At the TPSSh level, Li2Rb2SeTe (P4mm, #99) (constrained to the K2Li2SeTe lattice) shows a calculated band gap of 3.37 eV.
At the HSE12s level, ditantalum boride (Ta2B) (R3m, #160) shows a calculated band gap of 0.00 eV. Measurements on Ta2B (C16 (Al2Cu type), I4/mcm) find a band gap of 0 eV (a metal, no gap).
At the DD-r2SCANH level, GaLiCs2F6 (Fm-3m, #225) shows a calculated band gap of 11.62 eV.
According to HSE, SnRb2TeO6 (R3, #146) (constrained to the K2SnTeO6 lattice) has a calculated band gap of 4.50 eV.
At the HSE level, Ga2Zn2MgSr (P-3m1, #164) shows a calculated band gap of 0.00 eV.
According to WC, Y3Ni2O6 (I4/mmm) has a calculated band gap of 0.00 eV.
At the HSE level, Nb2RuMo (C2/m) shows a calculated band gap of 0.00 eV.
At the HSE level, TlYGeI6 (P312, #149) shows a calculated band gap of 3.45 eV.
At the r2SCAN+SOC level, fluorite-type PtSn2 (Fm-3m) (+2% biaxial strain in the (111) plane, other dimensions held) shows a calculated band gap of 0.00 eV.
According to r2SCAN0+SOC, HgCd4SeTe4 (I-4, #82) (-2.4% strain applied along the [110] axis) has a calculated band gap of 1.76 eV.
At the HSE level, Ga3PdSc3Ge2 (P-62m, #189) shows a calculated band gap of 0.00 eV.
At the HSE level, MgZn3Se3Te (Amm2) (-1.5% biaxial strain in the (001) plane) shows a calculated band gap of 2.13 eV.
According to HSE, InFe (Pm-3m, #221) has a calculated band gap of 0.00 eV.
According to LDA+U, MnO (Cmc21) (-3% biaxial strain in the (001) plane, other dimensions held) has a calculated band gap of 0.82 eV. In experiments on unstrained MnO (Fm-3m), the band gap is 4.1 eV (powder, O K-edge x-ray emission and absorption).
According to PBEsol0, Be4RbAs3 (P4/mmm, #123) has a calculated band gap of 1.72 eV.
At the GGA-PBEsol level, Ag2Pd (P-3m1, #164) (constrained to the PdZn2 lattice) shows a calculated band gap of 0.00 eV.
According to HSE, Pb3GeS3Se (R3m, #160) has a calculated band gap of 0.78 eV.
At the DD-RSH-CAM level, AlKPH (P6_3mc, #186) shows a calculated band gap of 3.55 eV.
At the CAM-B3LYP level, Hg3CdSe4 (R3m) (on the lattice of Hg3ZnSe4) shows a calculated band gap of 2.41 eV.
According to SCAN+rVV10, Ga2Cu3 (C2/m, #12) has a calculated band gap of 0.00 eV.
According to HSE, SrSiAsP (I2_12_12_1, #24) has a calculated band gap of 1.71 eV.
According to LDA, TiZrS4 (Imma, #74) has a calculated band gap of 0.00 eV.
According to r2SCAN+rVV10, NbTaHfC3 (P-3m1, #164) has a calculated band gap of 0.00 eV.
According to LDA, CuAuRb2Se2 (C2/m, #12) (+2% strain applied along the [001] axis) has a calculated band gap of 1.35 eV.